Calculated properties

* BePbSSe [Pmm2, No. 25]: PBEsol density 5.792 g/cm³, mean distance to the nearest neighbour 2.408 Å, lattice constant a 3.740 Å, lattice constant b 5.221 Å, lattice constant c 4.805 Å, mean distance from the Be site to its 2 nearest neighbours 2.055 Å
* MoSi7C8 [R3m, No. 160], at 2 GPa: PBE volume 10.7 Å³/atom
* FePb3S4 [Cmmm]: SevenNet-0 (machine-learned potential) lowest optical phonon at the zone centre (negative if imaginary) -98.34 cm⁻¹
* Ge3Si [P63mc, No. 186], -1.6% biaxial strain in the (0001) plane: HSEsol computed band gap 0.73 eV
* NaScF4 [R-3m, No. 166]: PBEsol volume 12.1 Å³/atom; vs expt.: NaScF4 (P31): volume 12.50 Å³/atom (293 K, diffraction)
* CaCdF4 [Cmmm, No. 65]: PBEsol mean electronic relative permittivity 2.333
* Al3GaCdMgO8 [R3m, No. 160]: PBE mean electron mass 0.31 m_e
* α-PbO2-type SnO2 [Pbcn], -0.75% uniaxial strain along [100]: rigid-ion Morse (force field) energy relative to the unstrained cell 0.380 meV/atom, uniaxial stress, positive in tension -1.365 GPa
* YLaGeI2, two-dimensional crystal, -1.5% biaxial strain in its plane: r2SCAN hole mass (harmonic mean over directions) 0.527 m_e, energy relative to the unstrained cell 4.185 meV/atom, mean in-plane stress, positive in tension -1.343 N/m
* Al3Fe [Pm-3m], -1.2% biaxial strain in the (110) plane: rev-vdW-DF2 (remark: doubtful) volume 13.3 Å³/atom
* 4H-SiC [P63mc], +1% uniaxial strain along [0001]: PET-OMat-S (machine-learned potential) volume 10.6 Å³/atom; vs expt.: unstrained SiC (51-layer polytype, R3m): volume 10.34 Å³/atom (diffraction)
* chalcopyrite LiInS2 [I-42d]: PET-OMat-S+D3(BJ) (machine-learned potential) (remark: without LO-TO splitting) top optical phonon 402 cm-1; vs expt.: LiInS2 (Pna21): highest zone-centre phonon 400 cm⁻¹ (at room temperature, by infrared reflectivity, on a single crystal)
* gamma-GaSe [R3m], -1.2% biaxial strain in the (0001) plane: rev-vdW-DF2 volume 24.5 Å³/atom; vs expt.: unstrained GaSe (P63/mmc): volume 24.24 Å³/atom (diffraction)
* BiSbTe3, two-dimensional crystal: r2SCAN electron affinity 4.33 eV
* rhombohedral TiBaO3 [R3m, No. 160], -1.2% biaxial strain in the (0001) plane: PBE volume 13.1 Å³/atom; vs expt.: unstrained TiBaO3 (R3m): volume 12.85 Å³/atom (diffraction)
* HgTe [P63mc, No. 186]: PBEsol volume 34.6 Å³/atom; vs expt.: HgTe (F-43m): volume 33.50 Å³/atom (diffraction)
* β-GeBr4, +3% biaxial strain in the (001) plane: CHGNet 0.3.0+D3(BJ) (machine-learned potential) volume 34.2 Å³/atom; vs expt.: unstrained GeBr4 (P21/c): volume 34.68 Å³/atom (93 K, diffraction)
* NbTa5N3 [Cm, No. 8]: RPBE (remark: doubtful: it includes the strain energy of another functional's geometry) energy of formation -0.81 eV/atom
* Mo4Ta2CN5 [P3m1, No. 156], +2% biaxial strain in the (0001) plane: PBE strain normal to the (0001) plane -0.977 %
* YSc2InN4 [P4mm]: PET-MAD-S 1.6 (machine-learned potential) shear modulus (Hill average) 119.7 GPa, Young's modulus (Hill average) 290.4 GPa, elastic constant C11 353.7 GPa, elastic constant C12 67.68 GPa, elastic constant C13 104.2 GPa, elastic constant C33 265.5 GPa
* GaInSe2 [R3m, No. 160]: PBEsol+D3(BJ) computed band gap 0.38 eV
* SnTiZrS6, two-dimensional crystal, on the lattice of ZrTiSnSe6: r2SCAN+rVV10 electron affinity 5.75 eV
* CsLi3S2 [P-3m1]: PBE+U hole mass (harmonic mean over directions) 2.594 m_e
* SrY2Si2 [P4mm], -2% uniaxial strain along [001]: B3LYP (remark: doubtful: the step to a band edge, which was taken from another method's bands, may not hold here) computed band gap 0.94 eV
* 9R-BaGeO3 [R-3m]: PBEsol energy of formation -2.28 eV/atom
* Hg2SeTe [P3m1, No. 156]: Stillinger-Weber (force field) lowest optical phonon at the zone centre (negative if imaginary) 41.24 cm⁻¹
* Li2InGa2As [P3m1]: PBEsol computed band gap 0.00 eV
* Mo3SnTe8 [Pmm2], +4.5% shear strain between [100] and [001]: rev-vdW-DF2 computed band gap 0.00 eV
* MoNb [R-3m, No. 166]: PBEsol energy of formation 0.27 eV/atom
* Nb2TiVO8 [Cm], -2.4% biaxial strain in the (001) plane, other dimensions held: r2SCAN density of states within about 0.4 eV of the Fermi level 0.206 states/eV per atom, spin polarisation near the Fermi level 55.66 %, largest spin moment on one atom 1.282 μB
* Pb2AsTaO6 [Pmm2, No. 25]: r2SCAN computed band gap 0.00 eV
* Al3Mg [Cmmm, No. 65], -3% biaxial strain in the (001) plane: PBE+D4 (remark: doubtful) energy relative to the unstrained cell 13.92 meV/atom